According to r²SCAN, CdV2O4(OH)2 [Pnma] has a formation energy from the elements of -1.95 eV per atom.

According to r²SCAN, tetragonal Cu15Al16S32 [P-4, No. 81] (spin-restricted) has a volume per atom of 18.6 Å^3/atom.

At the r2SCAN+rVV10 level, orthorhombic LaInSeS2 [Pnma, No. 62] shows an effective static dielectric constant seen by a point charge of 23.0.

At the r²SCAN level, an orthorhombic In3GaN4(0 1 0) slab [Pmn2_1, No. 31] shows a surface energy of 1.50 J/m².

According to r²SCAN, orthorhombic Ti3NbGaGe7 [Pmm2, No. 25] has a volume per atom of 16.1 Å^3/atom.

According to HSE06, cubic Lu2Ac3Al3O12 [Ia-3d, No. 230] has a calculated minimum direct band gap of 4.77 eV.

According to the study of doping limits (r2SCAN+rVV10, against HSE06's band edges), cubic Cd7ZnTe8 [F-43m, No. 216] has an n-type Fermi-level pinning position below the conduction band edge of -0.16 eV and a p-type pinning level E_pin − E_VBM of -0.25 eV.

At the r2SCAN, at 300 K with vibrations level, B33 TiNi [Cmcm, No. 63] shows a mean atomic volume at T = 300 K (r²SCAN, lattice vibrations included) of 13.66 Å^3/atom. In experiments on TiNi (P21/m), the volume is 13.70 Å³/atom (diffraction).

According to r2SCAN+rVV10, monoclinic YBiO4 [P2/c, No. 13] has a calculated band gap of 1.19 eV.

According to r²SCAN, a monoclinic Y2Sc4WN8(1 0 -1) slab [C2/m, No. 12] has a surface energy of 1.98 J/m².

According to r²SCAN, monoclinic CsYSeS [P2_1/m, No. 11] has a calculated density of 4.48 g/cm³, an E_hull (compound itself excluded from the hull) of 3 meV/atom and a cohesive energy per atom of 4.66 eV per atom.

According to r²SCAN, a cubic Ba2MgMoO6(1 0 0) slab [Fm-3m, No. 225] has a surface energy of 1.17 J/m².

According to PBEsol, Co3Ge [P-6m2] has a calculated density of 9.04 g/cm³, an E_hull (compound itself excluded from the hull) of 250 meV/atom and a DOS at the Fermi level of 0.68 per eV per atom.

At the r²SCAN level, rhombohedral Mg2Sn3O8 [R-3m, No. 166] shows a B0 of 130 GPa.

At the r²SCAN level, a tetragonal GaAs(1 1 0) slab [P4_2/mnm, No. 136] shows a surface energy of 0.60 J/m². When GaAs (zinc-blende, F-43m) is measured, the surface energy is 0.86 J/m² ((110) face).

At the r2SCAN+rVV10 level, a hexagonal LiBa2BiTe(11-28) slab [P6_3/mmc, No. 194] shows a surface energy of 0.61 J/m².

At the r²SCAN level, Cu9O2 [Immm] shows a calculated band gap of 0.00 eV.

According to r²SCAN, rhombohedral Sc2BO2 [R-3m, No. 166] has a B0 of 158 GPa.

According to r²SCAN, Ru2MnSb [Fm-3m] has a formation energy from the elements of -0.24 eV per atom.

At the r2SCAN+rVV10 level, hexagonal AlTa2CS2 [P6_3/mmc, No. 194] shows a volume per atom of 14.0 Å^3/atom.

According to HSE06, orthorhombic Li3Pt(OH)S2 [Immm, No. 71] has a calculated minimum direct band gap of 3.01 eV.

According to r²SCAN, a modified-fluorite RuO2(1 1 1) slab has a ΔE_ads(CO) at the r²SCAN level of -1.52 eV.

According to r²SCAN, the (001) surface of Ti3Ru3Pt2 [P2/m] (slab: large) has an Ead of H using r²SCAN of -0.25 eV, a ΔE_ads(OH) at the r²SCAN level of 0.60 eV and a r2SCAN adsorption energy of H relative to that of OH of -0.84 eV.

According to HSEsol, orthorhombic K2MgH4 [Pnma, No. 62] has a calculated minimum direct band gap of 4.94 eV, a calculated density of 1.42 g/cm³ and an E_hull (compound itself excluded from the hull) of 66 meV/atom.